Calculated properties

* La2Rh3Ge (R-3m), -4.5% biaxial strain in the (0001) plane: HSEsol computed VBM–CBM gap 0.00 eV
* 4H-Ge (#194), -0.8% uniaxial strain parallel to [11-20]: r2SCAN+D3(BJ) V/N 22.5 Å^3/atom [experimental value: unstrained Ge (Fd-3m): volume = 22.63 Å³/atom (298 K, diffraction)]
* ZnHgTi2O6 (#146): PBEsol (remark: without LO-TO splitting) highest-frequency Γ mode without LO–TO splitting 674 cm-1
* wurtzite-derived Mg2SbN3: PBEsol computed VBM–CBM gap 1.44 eV
* Cu2InGaSe4 (#82): HSE06 V/N 23.4 Å^3/atom
* tetragonal HfO2, +1.5% uniaxial strain parallel to [001]: HSE06+BSE index of refraction at 589 nm (excitons included) 2.245 [experimental value: unstrained HfO2 (phase not stated): refractive index = 1.95 (infrared)]
* MgSiAsP (#24): LDA formation energy from the elements -0.34 eV atom⁻¹
* YInSb2S8 (C2/m): r2SCAN+D3(BJ) ω_max(Γ) of the simulation cell 335.3 cm-1, alloy formation enthalpy from the P2/m parent compounds InSbS4 and YSbS4 11.56 meV per atom